Formula	Space group	Case	Functional	Remark	Result	experiment
In3PAs2	Pmm2	-	r2SCAN+D3(BJ)	doubtful: it includes the strain energy of another functional's geometry	formation energy from the elements -0.4 eV per atom	-
SiO2	Ima2	-1.2% biaxial strain parallel to (001)	non-SCC DFTB (tight binding)	-	cell volume per atom 16 A^3/atom	unstrained SiO2 (P3221): volume = 12.58 Å³/atom (298 K, diffraction)